First-principles data

HSE06 run on ordered In0.2Ga0.8N (I-4, tetragonal), temperature: 300 finished: lattice thermal conductivity along the most conductive direction at 300 K from the Boltzmann transport equation with HSE06 = 84.52 W m-1 K-1, directionally averaged lattice thermal conductivity κ_L of the isotopically pure crystal at 300 K from the HSE06 phonon BTE = 93.60 W m-1 K-1, τ_4ph⁻¹/τ_tot⁻¹ for heat-carrying phonons at T = 300 K (HSE06, Boltzmann equation) = 3.7 %, Λ_50 at 300 K (phonon BTE, HSE06) = 321.6 nm, phonon thermal conductivity along a at 300 K from the BTE with HSE06 force constants = 84.52 W m-1 K-1, b-axis lattice thermal conductivity at 300 K (HSE06, phonon BTE) = 84.52 W m-1 K-1; vs experiment: In0.2Ga0.8N (alloy, P63mc): thermal conductivity = 4.7 W/(m K) (film, doped, 125 nm, along c, 295 K, time-domain thermoreflectance)